SiO2 (space group C2)
functional: AM05
calculated minimum vertical band gap: 5.986 eV
experiment: SiO2 (P42/mnm): optical gap 8.75 eV (single crystal, 290 K, optical absorption threshold)

Zr4Pt4PbGeSn2 (space group Cm)
functional: r²SCAN
remark: doubtful
electron effective mass m*: 0.89 m_0

MnAl (space group Pm$\bar{3}$m), (110) biaxial strain, ε = +1.6%
functional: r²SCAN
wavenumber of the lowest-lying optical phonon at the Brillouin zone centre (negative if imaginary): 281.9 cm-1

MgCdZn$_2$O$_4$ (space group Pmm2)
functional: rVV10
G$_{VRH}$: 33.58 GPa
VRH Young's modulus: 91.90 GPa
ν (Hill average): 0.368
v$_L$ (polycrystal): 5.582 km/s
polycrystalline transverse sound velocity: 2.549 km/s